Calculated properties

SnO<sub>2</sub> (P6<sub>2</sub>22, #180) by DFT (PBEsol) → mean atomic volume 23 Å³/atom; vs experiment: SnO2 (P42/mnm): volume = 11.92 Å³/atom (diffraction)
C<sub>4</sub>H<sub>14</sub>Cl<sub>2</sub>CoN<sub>2</sub>O<sub>6</sub> (P2<sub>1</sub>/c, #14) by DFT (r2SCAN) → enthalpy of formation -0.8 eV/atom
Pd3Au (Cmmm) by RPA@r2SCAN → enthalpy of formation 0.0 eV/atom
BaMgF<sub>4</sub> (Cmcm, #63), uniaxial strain ε = +3% along [010] by hybrid DFT (HSE06) → longest Ba–neighbour distance in the first coordination sphere 3.012 Å, average strain perpendicular to the loading direction -0.356 %
K2NaSnOF5 (I4mm) by DFT (r2SCAN) → hole effective mass (harmonic mean over directions) 2.887 mₑ
La<sub>5</sub>ZnPb<sub>3</sub> (P6<sub>3</sub>/mcm, #193), under biaxial strain of +1.6% in the (0001) plane by DFT (LDA) → near-Fermi-level density of states (DOS, window half-width ≈ 0.4 eV) 1.075 states/eV per atom
Sc<sub>2</sub>Ga<sub>4</sub>AlInO<sub>12</sub> (C2, #5), uniaxially strained by +2% along [100], zero transverse strain by DFT (r2SCAN) (remark: doubtful) → hole effective mass (harmonic mean over directions) 2.384 mₑ
Hf<sub>3</sub>TiS<sub>8</sub>, nanosheet by HISS → computed lowest direct band-gap energy E<sub>dir</sub> 2.007 eV